DFT results

LiVF4 (I41md), +1.2% biaxial strain in the (100) plane / DFT (PBE) / largest single-site spin moment (m_max): 1.868 Bohr magnetons
Ni3Pd (Fm-3m, cubic), at 2 GPa / DFT (PBE) / min. optical phonon freq. at Γ (imag. as negative): 169.6 cm-1
BC2As (Pmm2, orthorhombic), +2% isotropic strain within the (100) plane / PET-MAD-S 1.6 (machine-learned potential) / min. optical phonon freq. at Γ (imag. as negative): 355.2 cm-1
LaYO3 (P3m1, trigonal), at 5 GPa / HSE06@PBE / calculated minimum vertical band gap: 6.202 eV
Cs2PdAgF6 (Fm-3m, cubic) / DFT (PBEsol) / theoretical density: 5.841 g/cc / average nearest-neighbor distance: 2.300 angstrom / a-axis length: 8.775 angstrom / mean bond length between the Cs site and its 12 nearest neighbours: 3.105 angstrom
Zr2Ta3C5 (R-3m), -3.6% biaxial strain in the (0001) plane, other dimensions held / RPBE / DOS within ~0.2 eV of EF: 0.252 states/eV per atom
CsKBr2 (P-3m1, trigonal), -0.75% isotropic strain within the (0001) plane / GW (G0W0@PBE) / calculated electronic band gap: 6.63 eV
GeSi5 (I-4m2, tetragonal), at 4 GPa / PBEsol+SOC / calculated minimum vertical band gap: 0.395 eV
Ag2ClI (Amm2, orthorhombic) / DFT (PBE) (remark: doubtful) / DOS within ~0.2 eV of EF: 0.027 states/eV per atom
Ru2PtNi (P3m1, trigonal), -1.5% isotropic strain within the (0001) plane / PET-OMAD-S (machine-learned potential) / average volume per atom: 12.9 A^3/atom
Mn2AlB2 MAB phase / DFT (PBE) / DOS within ~0.2 eV of EF: 0.507 states/eV per atom / spin polarisation in the vicinity of the Fermi level: 30.08 % / largest single-site spin moment (m_max): 0.410 Bohr magnetons [observed: ordered moment = 0.71 μB (for Mn, 1.6 K, neutron powder diffraction)]
Hf4Ti3N7 (C2/m, monoclinic), uniaxial strain ∥ [010]: +2% / PET-OMAD-S (machine-learned potential) / E(ε) − E(0): 4.574 meV/atom / applied uniaxial stress (σ > 0 for tension): 6.848 GPa
HgZnS2 (P63mc) / Stillinger-Weber (force field) / Hill-averaged shear modulus GH: 28.23 GPa / Hill-averaged Young's modulus: 76.41 GPa / elastic stiffness coefficient c11: 130.2 GPa / elastic stiffness coefficient c12: 67.41 GPa / elastic stiffness coefficient c13: 63.87 GPa / elastic stiffness coefficient c33: 130.0 GPa
Tl4V2O7 (P-3m1, trigonal) / PW91 (remark: doubtful) / electron effective mass m*: 1.26 m_e
Sn2CO6 (C222, orthorhombic) / PW91 / calculated electronic band gap: 1.62 eV
TiMo2S6, sheet, on the lattice of TiSn2S6 / DFT (PBEsol) / average nearest-neighbor distance: 2.425 angstrom / thickness excluding van der Waals radii: 3.171 angstrom / mean bond length between the Mo site and its 6 nearest neighbours: 2.480 angstrom
NiAs (F-43m, cubic) / r2SCAN meta-GGA / DOS within ~0.2 eV of EF: 0.774 states/eV per atom / total-energy difference E − E_P63/mmc: 326.0 meV/atom
3R-WS2, -1.5% isotropic strain within the (0001) plane / DFT-LDA / average volume per atom: 16.5 A^3/atom [observed: unstrained WS2 (R3m): volume = 17.74 Å³/atom (diffraction)]
Pt4PdNi3Si8 (Pm) / MACE-MPA-0 (machine-learned potential) / E_form: -0.60 eV atom⁻¹
W2SO9 (Cmmm), at 3 GPa / BLYP / DOS within ~0.4 eV of EF: 0.237 states/eV per atom
ZrTaSi2 (P4/mmm, tetragonal) / PET-OMat-S (machine-learned potential) (remark: without LO-TO splitting) / highest optical phonon frequency at Γ: 405 cm-1
Ti3VAl2C2 (P3m1, trigonal), (0001) in-plane biaxial strain of +2%, no out-of-plane cell relaxation / DFT-LDA / DOS within ~0.2 eV of EF: 0.474 states/eV per atom
RbSnBr3 (Pm-3m), +1% biaxial strain in the (111) plane, other dimensions held / PET-MAD-S 1.6+D3(BJ) (machine-learned potential) / E(ε) − E(0): 1.103 meV/atom / mean biaxial stress (tension positive): 0.453 GPa
WMo (Cmmm, orthorhombic), -2% isotropic strain within the (100) plane / DFT (PBEsol) / a-axis length: 3.190 angstrom / unit-cell parameter b: 4.353 angstrom / c-axis lattice parameter: 4.365 angstrom / theoretical density: 15.33 g/cc / average nearest-neighbor distance: 2.699 angstrom / min. W–1NN distance: 2.699 angstrom
HfZr3O8 (P-4m2), +1.5% biaxial strain in the (001) plane, other dimensions held / DFT (PBE) / average nearest-neighbor distance: 2.089 angstrom / min. O–1NN distance: 2.086 angstrom / largest O–ligand distance in the first coordination shell: 2.092 angstrom
Co2PtNiSi4 (Pm, monoclinic) / PET-OMat-S (machine-learned potential) / K0: 179 GPa
SrSnHfZrO6 (R3m, rhombohedral), -1.5% isotropic strain within the (0001) plane / r2SCAN0 / calculated minimum vertical band gap: 5.722 eV
MoSeTe (P-6m2, hexagonal) / HSE03 / calculated minimum vertical band gap: 0.788 eV
YInAlN3 (P3m1, trigonal) / DFT (PBEsol) / elastic stiffness coefficient c13: 98.29 GPa / elastic stiffness coefficient c33: 381.3 GPa / elastic stiffness coefficient c44: 91.48 GPa
Pt2Mo-type VNi2 (Immm) / vdW-DF (remark: doubtful: it includes the strain energy of another functional's geometry) / E_form: -0.19 eV atom⁻¹
NbMoIr6 (P-6m2, hexagonal) / DFT (PBEsol) / average volume per atom: 14.4 A^3/atom
TiTaRu2 (P4/mmm, tetragonal), uniaxial strain ∥ [001]: -0.5% / DFT (PBEsol) / DOS within ~0.2 eV of EF: 0.780 states/eV per atom / mean Fermi velocity ⟨vF⟩: 3.053 10⁵ m/s / E(ε) − E(0): 0.170 meV/atom / applied uniaxial stress (σ > 0 for tension): -0.422 GPa